Calculated properties

We ran r2SCAN+rVV10 on Sc2Co (space group I4/mcm) and found that its mean atomic volume is 19 Å^3/atom. In the lab, it shows a volume of 19.04 Å³/atom (diffraction).
We ran vdW-DF-cx on calcite-type VBO3 (space group R-3c) and found that its mean atomic volume is 9 Å^3/atom. When it is measured, the volume is 8.64 Å³/atom (diffraction).
We ran HSE06 on zinc-blende GaAs and found that its mean atomic volume is 23 Å^3/atom. Measurements on it find a volume of 22.59 Å³/atom (diffraction).
We ran vdW-DF3-opt2 on Tm2ZnS4 (space group Pnma) and found that its mean atomic volume is 23 Å^3/atom. When Tm2ZnS4 (Pnma) is measured, the volume is 23.21 Å³/atom (diffraction).
We ran vdW-DF-cx on vysotskite (PdS) (space group P42/m) and found that its mean atomic volume is 17 Å^3/atom. When it is measured, the volume is 17.07 Å³/atom (diffraction).
We ran LDA on BaNd2ZnO5 (space group I4/mcm) and found that its mean atomic volume is 14 Å^3/atom. In the lab, it shows a volume of 14.72 Å³/atom (diffraction).
When bcc Fe is calculated with r2SCAN, the mean atomic volume is 12 Å^3/atom. When Fe (Im-3m) is measured, the volume is 11.76 Å³/atom (298 K, diffraction).
When monoclinic Na3AlF6 is calculated with r2SCANh, the mean atomic volume is 11 Å^3/atom. Experimentally, it has a volume of 11.72 Å³/atom (diffraction).
We ran BLYP on Ca4GdO(BO3)3 (space group Cm) and found that its mean atomic volume is 13 Å^3/atom. As measured, Ca4GdO(BO3)3 (Cm) has a volume of 12.49 Å³/atom (diffraction).
We ran HSE06+D3 on Li (space group Im-3m) and found that its mean atomic volume is 18 Å^3/atom. In experiments on it, the volume is 21.61 Å³/atom (293 K, diffraction).
When diamond cubic Si is calculated with r2SCANh, the mean atomic volume is 20 Å^3/atom. When it is measured, the volume is 20.02 Å³/atom (diffraction).
We ran BEEF-vdW on GdIr2 (space group Fd-3m) and found that its mean atomic volume is 19 Å^3/atom. Experiment gives it a volume of 17.93 Å³/atom (diffraction).
When Ba4Cu3Ge20 (space group Pm-3n) is calculated with RPBE, the mean atomic volume is 24 Å^3/atom. When it is measured, the volume is 22.53 Å³/atom (diffraction).
When β-MgMoO4 is calculated with optB86b-vdW, the mean atomic volume is 14 Å^3/atom. Experimentally, it has a volume of 13.23 Å³/atom (293 K, diffraction).
We ran vdW-DF3-opt2 on cementite (Fe3C) (space group Pnma) and found that its mean atomic volume is 9 Å^3/atom. When it is measured, the volume is 9.70 Å³/atom (340 K, diffraction).
When diamond-cubic Ge (space group Fd-3m) is calculated with r2SCAN+rVV10, the mean atomic volume is 23 Å^3/atom. Measurements on it find a volume of 22.63 Å³/atom (diffraction).
We ran SCAN on Cr2N (space group P-31m) and found that its mean atomic volume is 10 Å^3/atom. In experiments on Cr2N (P-31m), the volume is 9.97 Å³/atom (diffraction).
We ran HSEsol on Na7Co2O6 (space group C2/c) and found that its mean atomic volume is 14 Å^3/atom. As measured, it has a volume of 14.47 Å³/atom (diffraction).
When Rb2CuCl4 (space group Cmce) is calculated with optB86b-vdW, the mean atomic volume is 28 Å^3/atom. In the lab, it shows a volume of 28.70 Å³/atom (diffraction).
We ran PBE on Heusler Cu2NiSn and found that its mean atomic volume is 14 Å^3/atom. In experiments on it, the volume is 13.26 Å³/atom (diffraction).
When delta-Y2S3 (space group P21/m) is calculated with HSE06, the mean atomic volume is 24 Å^3/atom. As measured, Y2S3 (P21/m) has a volume of 23.57 Å³/atom (293 K, diffraction).
We ran RPBE on chalcopyrite CdGeAs2 and found that its mean atomic volume is 27 Å^3/atom.
When fcc Cs is calculated with revPBE+D3, the mean atomic volume is 119 Å^3/atom. As measured, Cs (Im-3m) has a volume of 111.66 Å³/atom (78 K, diffraction).
We ran HSE06 on cubic Laves phase HoIr2 and found that its mean atomic volume is 18 Å^3/atom. In experiments on it, the volume is 17.60 Å³/atom (diffraction).
We ran revTPSS on RbFeMo2O8 (space group P-3m1) and found that its mean atomic volume is 18 Å^3/atom.
When Pd2Si (space group P-62m) is calculated with LDA, the mean atomic volume is 14 Å^3/atom. Experimentally, it has a volume of 13.94 Å³/atom (diffraction).
We ran SCAN on vacancy-ordered double perovskite Cs2TeBr6 and found that its mean atomic volume is 37 Å^3/atom. In the lab, it shows a volume of 35.85 Å³/atom (diffraction).
We ran r2SCAN+D4 on HgCl2 (space group Pnma) and found that its mean atomic volume is 27 Å^3/atom. Measurements on it find a volume of 27.37 Å³/atom (diffraction).
We ran HSEsol on rhombohedral Bi and found that its mean atomic volume is 34 Å^3/atom. Experimentally, Bi (R-3m) has a volume of 35.39 Å³/atom (diffraction).
We ran AM05 on full-Heusler LiPd2Ge and found that its mean atomic volume is 13 Å^3/atom.
When Th3Si2 (space group P4/mbm) is calculated with HSE06, the mean atomic volume is 26 Å^3/atom. In experiments on Th3Si2 (P4/mbm), the volume is 25.50 Å³/atom (diffraction).
We ran AM05 on spinel MgCr2O4 and found that its mean atomic volume is 10 Å^3/atom. In the lab, MgCr2O4 (Fd-3m) shows a volume of 10.33 Å³/atom (diffraction).